First-principles data

Compound	Space group	System	Method	Remark	Result	measured
V2RuFe	P4/mmm	-	DFT-r2SCAN	-	net magnetization 0.31 μB per atom	-
TiMoN<sub>2</sub>	P4/mmm	-	MACE-MPA-0 (machine-learned potential)	without LO-TO splitting	highest-frequency Γ mode without LO–TO splitting 424 cm-1	-
SnGe2SiO8	P3	-	HSE06@PBE	-	calculated lowest direct band-gap energy E<sub>dir</sub> 4.859 eV	-
AuLi<sub>3</sub>	Fm-3m	-	LDA (VWN)	-	DOS near E<sub>F</sub> (about ±0.2 eV) 0.338 states/eV per atom; Fermi-surface average of v<sub>F</sub> 7.056 10⁵ m/s	-
W2MoO9	Cmmm	-	PET-OMAD-S (machine-learned potential)	-	wavenumber of the lowest-lying optical phonon at the Brillouin zone centre (negative if imaginary) -305.8 cm-1	-
Ti2ZrMoSi4	Pm	+2.4% uniaxial strain along [100]	MACE-MPA-0 (machine-learned potential)	-	average volume per atom 15.5 Å^3/atom	-
GaIn<sub>7</sub>N<sub>8</sub>	P3m1	-	LAK	-	calculated energy band gap 0.48 eV	-
CuTe	P6<sub>3</sub>/mmc	-	DFT (LDA)	-	ΔH<sub>f</sub> 0.02 eV/atom	CuTe (Pmmn): formation enthalpy -23.6 kJ/mol (powder, 298 K, emf)
ZrPbS4	P3m1	-	DFT-PBE	doubtful: it includes the strain energy of another functional's geometry	ΔH<sub>f</sub> -0.78 eV/atom	-
Sn<sub>3</sub>Si<sub>5</sub>	R3m	+2.4% biaxial strain in the (0001) plane	DFT-r2SCAN	-	DOS near E<sub>F</sub> (about ±0.2 eV) 0.019 states/eV per atom	-
MoTi<sub>4</sub>CN<sub>4</sub>	Imm2	-	DFT-PBE	-	DOS near E<sub>F</sub> (about ±0.2 eV) 0.460 states/eV per atom	-
In4P3As	Cm	+0.5% biaxial strain in the (001) plane	DFT-r2SCAN	-	calculated lowest direct band-gap energy E<sub>dir</sub> 0.770 eV	-